Simulation summary

CoMn3N4 [Pm-3m, no. 221] was studied in r²SCAN, harmonic, where its min. optical phonon freq. at Γ (DFT-r2SCAN, neg. if imag.) equals 162 cm-1, its maximum Γ-point phonon frequency ω_max (r²SCAN, no non-analytic term correction) equals 537 cm-1, its ω_min at cell-doubling q-points (r2SCAN, negative if imaginary) equals 143 cm-1, its softest unstable phonon frequency calculated with the r2SCAN functional (negative, or 0 if there is none) equals 0 cm-1, its r²SCAN maximum phonon frequency ω_max equals 537 cm-1 and its mean phonon wavenumber at the r²SCAN level equals 318 cm-1.
Within r²SCAN+rVV10, harmonic, OsSb2 (osmium diantimonide) [Pnnm, no. 58] (element: Sb) is found to have a min. optical phonon freq. at Γ (DFT-r2SCAN, neg. if imag.) of 99 cm-1, a maximum Γ-point phonon frequency ω_max (r²SCAN, no non-analytic term correction) of 235 cm-1, an ω_min at cell-doubling q-points (r2SCAN, negative if imaginary) of 59 cm-1, a softest unstable phonon frequency calculated with the r2SCAN functional (negative, or 0 if there is none) of 0 cm-1, a r²SCAN maximum phonon frequency ω_max of 243 cm-1 and a mean phonon wavenumber at the r²SCAN level of 158 cm-1.
TiBeSi [P63/mmc, no. 194] was studied in r²SCAN, harmonic, where its min. optical phonon freq. at Γ (DFT-r2SCAN, neg. if imag.) equals 246 cm-1, its maximum Γ-point phonon frequency ω_max (r²SCAN, no non-analytic term correction) equals 707 cm-1, its ω_min at cell-doubling q-points (r2SCAN, negative if imaginary) equals 107 cm-1, its softest unstable phonon frequency calculated with the r2SCAN functional (negative, or 0 if there is none) equals 0 cm-1, its r²SCAN maximum phonon frequency ω_max equals 741 cm-1 and its mean phonon wavenumber at the r²SCAN level equals 374 cm-1.
Within r²SCAN, harmonic, YB4 [P4/mbm] (element: Y) is found to have a min. optical phonon freq. at Γ (DFT-r2SCAN, neg. if imag.) of 136 cm-1, a maximum Γ-point phonon frequency ω_max (r²SCAN, no non-analytic term correction) of 1232 cm-1, an ω_min at cell-doubling q-points (r2SCAN, negative if imaginary) of 105 cm-1, a softest unstable phonon frequency calculated with the r2SCAN functional (negative, or 0 if there is none) of 0 cm-1, a r²SCAN maximum phonon frequency ω_max of 1232 cm-1 and a mean phonon wavenumber at the r²SCAN level of 567 cm-1.
Within r²SCAN, harmonic, Ti2Ag5B2 [P-3m1, no. 164] (element: Ag) is found to have a min. optical phonon freq. at Γ (DFT-r2SCAN, neg. if imag.) of 40 cm-1, a maximum Γ-point phonon frequency ω_max (r²SCAN, no non-analytic term correction) of 967 cm-1, an ω_min at cell-doubling q-points (r2SCAN, negative if imaginary) of 20 cm-1, a softest unstable phonon frequency calculated with the r2SCAN functional (negative, or 0 if there is none) of 0 cm-1, a r²SCAN maximum phonon frequency ω_max of 967 cm-1 and a mean phonon wavenumber at the r²SCAN level of 268 cm-1.
ScVCoB6 [Pbam, no. 55] was studied in r²SCAN, harmonic, where its min. optical phonon freq. at Γ (DFT-r2SCAN, neg. if imag.) equals 168 cm-1, its maximum Γ-point phonon frequency ω_max (r²SCAN, no non-analytic term correction) equals 1028 cm-1, its ω_min at cell-doubling q-points (r2SCAN, negative if imaginary) equals 93 cm-1, its softest unstable phonon frequency calculated with the r2SCAN functional (negative, or 0 if there is none) equals 0 cm-1, its r²SCAN maximum phonon frequency ω_max equals 1028 cm-1 and its mean phonon wavenumber at the r²SCAN level equals 520 cm-1.
Within harmonic phonons (r²SCAN, with PBEsol+U's Born charges), Ni2SiO4 (dinickel orthosilicate) [Fd-3m, no. 227] is found to have a min. optical phonon freq. at Γ (DFT-r2SCAN, neg. if imag.) of 170 cm-1, a maximum Γ-point phonon frequency ω_max (r²SCAN, no non-analytic term correction) of 831 cm-1, an ω_min at cell-doubling q-points (r2SCAN, negative if imaginary) of 140 cm-1, a softest unstable phonon frequency calculated with the r2SCAN functional (negative, or 0 if there is none) of 0 cm-1, a r²SCAN maximum phonon frequency ω_max of 933 cm-1 and a mean phonon wavenumber at the r²SCAN level of 436 cm-1. In experiments on it, the highest zone-centre phonon is 849 cm⁻¹ (spinel, Raman).
SnS [Pnma] was studied in r²SCAN+rVV10, harmonic, where its min. optical phonon freq. at Γ (DFT-r2SCAN, neg. if imag.) equals 42 cm-1, its maximum Γ-point phonon frequency ω_max (r²SCAN, no non-analytic term correction) equals 292 cm-1, its ω_min at cell-doubling q-points (r2SCAN, negative if imaginary) equals 30 cm-1, its softest unstable phonon frequency calculated with the r2SCAN functional (negative, or 0 if there is none) equals 0 cm-1, its r²SCAN maximum phonon frequency ω_max equals 292 cm-1 and its mean phonon wavenumber at the r²SCAN level equals 149 cm-1.
AlOF (aluminum fluoride oxide) [P-6m2, no. 187] was studied in r²SCAN, harmonic, where its min. optical phonon freq. at Γ (DFT-r2SCAN, neg. if imag.) equals 285 cm-1, its maximum Γ-point phonon frequency ω_max (r²SCAN, no non-analytic term correction) equals 721 cm-1, its ω_min at cell-doubling q-points (r2SCAN, negative if imaginary) equals 126 cm-1, its softest unstable phonon frequency calculated with the r2SCAN functional (negative, or 0 if there is none) equals 0 cm-1, its r²SCAN maximum phonon frequency ω_max equals 922 cm-1 and its mean phonon wavenumber at the r²SCAN level equals 445 cm-1.
Os11IrSi12 [P3, no. 143] was studied in r²SCAN, harmonic, where its min. optical phonon freq. at Γ (DFT-r2SCAN, neg. if imag.) equals 51 cm-1, its maximum Γ-point phonon frequency ω_max (r²SCAN, no non-analytic term correction) equals 502 cm-1, its ω_min at cell-doubling q-points (r2SCAN, negative if imaginary) equals 20 cm-1, its softest unstable phonon frequency calculated with the r2SCAN functional (negative, or 0 if there is none) equals 0 cm-1, its r²SCAN maximum phonon frequency ω_max equals 508 cm-1 and its mean phonon wavenumber at the r²SCAN level equals 248 cm-1.
CoNi2Si6 [Immm, no. 71] was studied in r²SCAN, harmonic, where its min. optical phonon freq. at Γ (DFT-r2SCAN, neg. if imag.) equals 155 cm-1, its maximum Γ-point phonon frequency ω_max (r²SCAN, no non-analytic term correction) equals 411 cm-1, its ω_min at cell-doubling q-points (r2SCAN, negative if imaginary) equals 93 cm-1, its softest unstable phonon frequency calculated with the r2SCAN functional (negative, or 0 if there is none) equals 0 cm-1, its r²SCAN maximum phonon frequency ω_max equals 447 cm-1 and its mean phonon wavenumber at the r²SCAN level equals 301 cm-1.
Li4ZnGa2 [R-3m, no. 166] was studied in r²SCAN, harmonic, where its min. optical phonon freq. at Γ (DFT-r2SCAN, neg. if imag.) equals 93 cm-1, its maximum Γ-point phonon frequency ω_max (r²SCAN, no non-analytic term correction) equals 407 cm-1, its ω_min at cell-doubling q-points (r2SCAN, negative if imaginary) equals 59 cm-1, its softest unstable phonon frequency calculated with the r2SCAN functional (negative, or 0 if there is none) equals 0 cm-1, its r²SCAN maximum phonon frequency ω_max equals 420 cm-1 and its mean phonon wavenumber at the r²SCAN level equals 235 cm-1.
Within r²SCAN, harmonic, BaAg9 [C2/m, no. 12] (element: Ba) is found to have a min. optical phonon freq. at Γ (DFT-r2SCAN, neg. if imag.) of -6 cm-1, a maximum Γ-point phonon frequency ω_max (r²SCAN, no non-analytic term correction) of 198 cm-1, an ω_min at cell-doubling q-points (r2SCAN, negative if imaginary) of -29 cm-1, a softest unstable phonon frequency calculated with the r2SCAN functional (negative, or 0 if there is none) of -29 cm-1 and a r²SCAN maximum phonon frequency ω_max of 207 cm-1.
Within r²SCAN, harmonic, TiBeGe [P63/mmc, no. 194] is found to have a min. optical phonon freq. at Γ (DFT-r2SCAN, neg. if imag.) of 159 cm-1, a maximum Γ-point phonon frequency ω_max (r²SCAN, no non-analytic term correction) of 640 cm-1, an ω_min at cell-doubling q-points (r2SCAN, negative if imaginary) of 87 cm-1, a softest unstable phonon frequency calculated with the r2SCAN functional (negative, or 0 if there is none) of 0 cm-1, a r²SCAN maximum phonon frequency ω_max of 676 cm-1 and a mean phonon wavenumber at the r²SCAN level of 314 cm-1.
Within r²SCAN, harmonic, zinc-blende beryllium monosulfide [F-43m, no. 216] is found to have a min. optical phonon freq. at Γ (DFT-r2SCAN, neg. if imag.) of 564 cm-1, a maximum Γ-point phonon frequency ω_max (r²SCAN, no non-analytic term correction) of 564 cm-1, an ω_min at cell-doubling q-points (r2SCAN, negative if imaginary) of 170 cm-1, a softest unstable phonon frequency calculated with the r2SCAN functional (negative, or 0 if there is none) of 0 cm-1, a r²SCAN maximum phonon frequency ω_max of 674 cm-1 and a mean phonon wavenumber at the r²SCAN level of 406 cm-1.
Within r²SCAN, harmonic, cubic zirconium pyrovanadate [Pa-3, no. 205] is found to have a min. optical phonon freq. at Γ (DFT-r2SCAN, neg. if imag.) of 50 cm-1, a maximum Γ-point phonon frequency ω_max (r²SCAN, no non-analytic term correction) of 1046 cm-1, an ω_min at cell-doubling q-points (r2SCAN, negative if imaginary) of 9 cm-1, a softest unstable phonon frequency calculated with the r2SCAN functional (negative, or 0 if there is none) of 0 cm-1, a r²SCAN maximum phonon frequency ω_max of 1047 cm-1 and a mean phonon wavenumber at the r²SCAN level of 388 cm-1. In the lab, ZrV2O7 (Pa-3) shows a highest zone-centre phonon of 1023 cm⁻¹ (powder, 295 K, Raman).
Within r²SCAN, harmonic, TaW2B [Cmcm, no. 63] is found to have a min. optical phonon freq. at Γ (DFT-r2SCAN, neg. if imag.) of 93 cm-1, a maximum Γ-point phonon frequency ω_max (r²SCAN, no non-analytic term correction) of 622 cm-1, an ω_min at cell-doubling q-points (r2SCAN, negative if imaginary) of 49 cm-1, a softest unstable phonon frequency calculated with the r2SCAN functional (negative, or 0 if there is none) of 0 cm-1, a r²SCAN maximum phonon frequency ω_max of 681 cm-1 and a mean phonon wavenumber at the r²SCAN level of 273 cm-1.
Within r²SCAN, harmonic, hexagonal ReB2 [P63/mmc] is found to have a min. optical phonon freq. at Γ (DFT-r2SCAN, neg. if imag.) of 154 cm-1, a maximum Γ-point phonon frequency ω_max (r²SCAN, no non-analytic term correction) of 797 cm-1, an ω_min at cell-doubling q-points (r2SCAN, negative if imaginary) of 99 cm-1, a softest unstable phonon frequency calculated with the r2SCAN functional (negative, or 0 if there is none) of 0 cm-1, a r²SCAN maximum phonon frequency ω_max of 806 cm-1 and a mean phonon wavenumber at the r²SCAN level of 505 cm-1.
Li13Cr3Mn2Si10HF10 [P4/mmm, no. 123] was studied in r²SCAN, harmonic, where its min. optical phonon freq. at Γ (DFT-r2SCAN, neg. if imag.) equals 35 cm-1, its maximum Γ-point phonon frequency ω_max (r²SCAN, no non-analytic term correction) equals 1188 cm-1, its ω_min at cell-doubling q-points (r2SCAN, negative if imaginary) equals 14 cm-1, its softest unstable phonon frequency calculated with the r2SCAN functional (negative, or 0 if there is none) equals 0 cm-1, its r²SCAN maximum phonon frequency ω_max equals 1189 cm-1 and its mean phonon wavenumber at the r²SCAN level equals 328 cm-1.
orthorhombic dinickel silicide was studied in r²SCAN, harmonic, where its min. optical phonon freq. at Γ (DFT-r2SCAN, neg. if imag.) equals 111 cm-1, its maximum Γ-point phonon frequency ω_max (r²SCAN, no non-analytic term correction) equals 398 cm-1, its ω_min at cell-doubling q-points (r2SCAN, negative if imaginary) equals 66 cm-1, its softest unstable phonon frequency calculated with the r2SCAN functional (negative, or 0 if there is none) equals 0 cm-1, its r²SCAN maximum phonon frequency ω_max equals 415 cm-1 and its mean phonon wavenumber at the r²SCAN level equals 241 cm-1.
MgSe2 [Pnnm] was studied in r²SCAN+rVV10, harmonic, where its min. optical phonon freq. at Γ (DFT-r2SCAN, neg. if imag.) equals 54 cm-1, its maximum Γ-point phonon frequency ω_max (r²SCAN, no non-analytic term correction) equals 281 cm-1, its ω_min at cell-doubling q-points (r2SCAN, negative if imaginary) equals 33 cm-1, its softest unstable phonon frequency calculated with the r2SCAN functional (negative, or 0 if there is none) equals 0 cm-1, its r²SCAN maximum phonon frequency ω_max equals 312 cm-1 and its mean phonon wavenumber at the r²SCAN level equals 171 cm-1.
PS2 [P-3m1] was studied in r²SCAN+rVV10, harmonic, where its min. optical phonon freq. at Γ (DFT-r2SCAN, neg. if imag.) equals 239 cm-1, its maximum Γ-point phonon frequency ω_max (r²SCAN, no non-analytic term correction) equals 534 cm-1, its ω_min at cell-doubling q-points (r2SCAN, negative if imaginary) equals 28 cm-1, its softest unstable phonon frequency calculated with the r2SCAN functional (negative, or 0 if there is none) equals 0 cm-1, its r²SCAN maximum phonon frequency ω_max equals 542 cm-1 and its mean phonon wavenumber at the r²SCAN level equals 242 cm-1.
Na2LiTaNb2O6 [R3m, no. 160] was studied in r²SCAN, harmonic, where its min. optical phonon freq. at Γ (DFT-r2SCAN, neg. if imag.) equals 48 cm-1, its maximum Γ-point phonon frequency ω_max (r²SCAN, no non-analytic term correction) equals 707 cm-1, its ω_min at cell-doubling q-points (r2SCAN, negative if imaginary) equals 20 cm-1, its softest unstable phonon frequency calculated with the r2SCAN functional (negative, or 0 if there is none) equals 0 cm-1, its r²SCAN maximum phonon frequency ω_max equals 714 cm-1 and its mean phonon wavenumber at the r²SCAN level equals 368 cm-1.
Cd2B9N9 [P2/m] was studied in r²SCAN+rVV10, harmonic, where its min. optical phonon freq. at Γ (DFT-r2SCAN, neg. if imag.) equals -1 cm-1, its maximum Γ-point phonon frequency ω_max (r²SCAN, no non-analytic term correction) equals 1504 cm-1, its ω_min at cell-doubling q-points (r2SCAN, negative if imaginary) equals -40 cm-1, its softest unstable phonon frequency calculated with the r2SCAN functional (negative, or 0 if there is none) equals -40 cm-1 and its r²SCAN maximum phonon frequency ω_max equals 1606 cm-1.